Simulation summary

G0W0 from r2SCAN predicts that cubic bismuth dioxide has a reduction in band dispersion at EF by G₀W₀ corrections to r²SCAN of 2 %, a r2SCAN+G0W0 occupied QP bandwidth of 11.13 eV and a Fermi-level renormalisation factor Z from single-shot GW on r²SCAN of 0.61. DFT-r2SCAN gives Cu2HfSc (space group Fm-3m) a calculated bandgap energy of 0.00 eV. strained cells' stresses (r2SCAN) gives CaCdSb2Zn (space group P3m1) (temperature: 300, bands: hse06, carriers: electrons, doping: 19) a longitudinal elastic constant supplied to AMSET of 72 GPa. r2SCAN, Reuss's bound at 300 K gives Ba6Mg23Si (space group Fm-3m) a r2SCAN Reuss-averaged bulk modulus at 300 K of 25.4 GPa. DFT-r2SCAN gives Fe3Ni (space group R-3m) a bulk modulus B0 of 189 GPa. DFT-r2SCAN predicts that F6HgRbZn (space group P42/mmc) has a root mean square Fermi velocity of 3.85 10⁵ m/s, a Drude plasma frequency for E ∥ a of 2.65 eV, a Drude plasma frequency for E ∥ b of 2.65 eV and an unscreened plasma frequency along c of 2.69 eV. Ziman's formula (on r2SCAN's electron-phonon coupling, with PBEsol's spin-orbit correction) gives LiAg4Au4 (space group I4/mmm) (spin-orbit: if heavy) a r2SCAN phonon-limited temperature coefficient of resistivity α at 300 K with any correction for spin-orbit coupling of 0.348 % per K. DFT-r2SCAN gives AsSiW2 (space group P-6m2) a V/N of 15.5 Å^3/atom. DFT-PBEsol gives AlNb6Sn (space group Pm-3) a V/N of 17.6 Å^3/atom. DFT-r2SCAN predicts that Pb3Ta4O13 (space group R3m) has a V/N of 14.8 Å^3/atom. Meep, on r2SCAN predicts that Ba8CuPt3 (space group R-3m) has a WGP ER (λ = 193 nm) of -0.9 dB and a wire-grid polarizer transmittance at 193 nm of 13 %. DFT-PBEsol gives C4CoSc3 (space group Immm) a density of 4.66 g/cm3, an energy above the lowest-energy combination of other phases of -63 meV/atom and a DOS(EF) of 0.40 per eV per atom. DFT-HSE06 gives B2P2H7F3 (space group P1) a calculated smallest valence-to-conduction band separation at the same k-point of 6.94 eV. r2SCAN+rVV10 predicts that ScTe2Tl (space group R-3m) has a net spin moment of 0.00 Bohr magnetons per atom. DFT-r2SCAN predicts that Cu6Hf2In3LiO12 (space group P-31m) (temperature: 300, grain: 50) has a r2SCAN-BTE phonon thermal conductivity at 300 K, maximised over all directions of 2.23 W/m-K, a mean κ_lat at 300 K with no phonon–isotope scattering (r2SCAN phonon BTE) of 2.23 W/m-K, a τ_4ph⁻¹/τ_tot⁻¹ for heat-carrying modes (r2SCAN-BTE, T = 300 K) of 25.6 %, a MFP below which phonons contribute 50% of κ_lat at 300 K (r²SCAN, BTE) of 10.0 nm, a κph,a (300 K, r2SCAN BTE) of 2.23 W/m-K and a κ_lat,b (300 K, BTE, r2SCAN) of 2.23 W/m-K. r2SCAN with the coupling to phonons gives B4RhRu2Tc (space group P-6m2) (spin-orbit: if heavy) a Sommerfeld coefficient γ (r2SCAN, SOC-corrected where applicable) of 9.01 mJ/(mol K²). r2SCAN, from the Fermi surface gives Cu5Zn4Al (space group P4/mmm) a mean plasma energy ħω_p of 8.31 eV. DFT-r2SCAN predicts that ordered Ga0.5Al0.5Bi(210) (space group P-4m2) has a surface energy σ of 0.48 J m-2. DFT-r2SCAN gives Sc3Se4(201) (space group Cmmm) an E_vac − EF of 3.82 eV. DFT-r2SCAN gives Ge4MoN8Re (space group Pmma) a density of 7.07 g/cm3, an energy above the lowest-energy combination of other phases of 17 meV/atom, a crystal binding energy relative to isolated atoms of 4.98 eV per atom and a DOS(EF) of 0.09 per eV per atom. DFT-r2SCAN gives C2Ga5GeTa10 (space group Pmma) a density of 13.80 g/cm3, an energy above the lowest-energy combination of other phases of 1 meV/atom, a crystal binding energy relative to isolated atoms of 6.75 eV per atom and a DOS(EF) of 0.31 per eV per atom. DFT-r2SCAN predicts that normal spinel magnesium orthostannate(331) has a surface energy σ of 1.74 J m-2. DD-r2SCANH with spin-orbit coupling predicts that KTlSe (space group P3m1) has a calculated bandgap energy of 2.30 eV. DFT-r2SCAN predicts that HfO6Pt2 (space group P42/mnm) has an orientationally averaged coefficient of linear thermal expansion αL at 300 K from fully quasiharmonic r²SCAN calculations of 2.3 ×10⁻⁶ K⁻¹, a proportion of the positive part of the thermal expansion coefficient α at 300 K cancelled by phonons with Grüneisen parameter γ < 0, from the r2SCAN functional of 27 % and a κ_lat/α_linear (r2SCAN, 300 K) of 8.61 MW/m. DFT-PBEsol gives CuNb3O8 (space group P-1) a heat of formation of -2.40 eV per atom. r2SCAN+rVV10 predicts that the (105) surface of IST (In3SbTe2) (space group Immm) has a surface energy σ of 0.49 J m-2. DFT-r2SCAN predicts that CaMnSn (space group P4/nmm) has a V/N of 25.1 Å^3/atom. As measured, it has a volume of 25.13 Å³/atom (diffraction). DFT-r2SCAN gives lanthanum polonide (LaPo) (space group Fm-3m) a net spin moment of 0.00 Bohr magnetons per atom. r2SCAN+rVV10 predicts that AlLaN2 (space group I-42d) has a bulk modulus B0 of 144 GPa. r2SCAN+rVV10 predicts that Cs2S4SnZn (space group C2/c) has a heat of formation of -1.12 eV per atom. DFT-r2SCAN gives the (210) surface of MgZnTe2 (space group Pna21) a surface energy σ of 0.30 J m-2. r2SCAN+U gives O20Ta3V5 (space group P1) (remark: without LO-TO splitting) a maximum zone-center phonon frequency (no LO-TO splitting) of 1062 cm⁻¹.